NbC [P-6m2, No. 187] by DFT (PBE) -> atomic volume 11.6 Å3/atom [experiment: NbC (Fm-3m): volume 11.16 Å³/atom (diffraction)]
InGa3O6 [R3, No. 146] by DFT (PBE) -> atomic volume 10.8 Å3/atom
Si2GeSn [P-4m2], -1.5% biaxial strain in the (001) plane by GFN1-xTB (tight binding) -> atomic volume 24.6 Å3/atom
PbSc2ZrO6 [R32, No. 155], at 16 GPa by DFT (PBEsol) -> atomic volume 11.5 Å3/atom
Mo6CoCu [Pm-3] by EAM (force field) -> atomic volume 15.4 Å3/atom
Hf3TiC4 [Pmmm] by PET-OMAD-S (machine-learned potential) -> atomic volume 11.7 Å3/atom
LaB12Si [P4/mmm, No. 123] by DFT (PBEsol) -> atomic volume 10.0 Å3/atom
GeSb2Se2Te2 [R-3m], +1.5% biaxial strain in the (0001) plane by DFT (LDA) -> atomic volume 26.4 Å3/atom
RbVMnO6 [Imma], +0.75% biaxial strain in the (100) plane by DFT (LDA) -> atomic volume 12.5 Å3/atom
Ta3MoO6 [R3, No. 146], +0.5% [0001] uniaxial strain by PET-MAD-S 1.6 (machine-learned potential) -> atomic volume 11.3 Å3/atom
PtAu [R-3m] by RPBE -> atomic volume 17.1 Å3/atom
Nd2Cu9Mn3P7 [Pm, No. 6] by DFT (PBE) -> atomic volume 14.5 Å3/atom [experiment: Nd2Cu9Mn3P7 (P-6): volume 14.72 Å³/atom (173 K, diffraction)]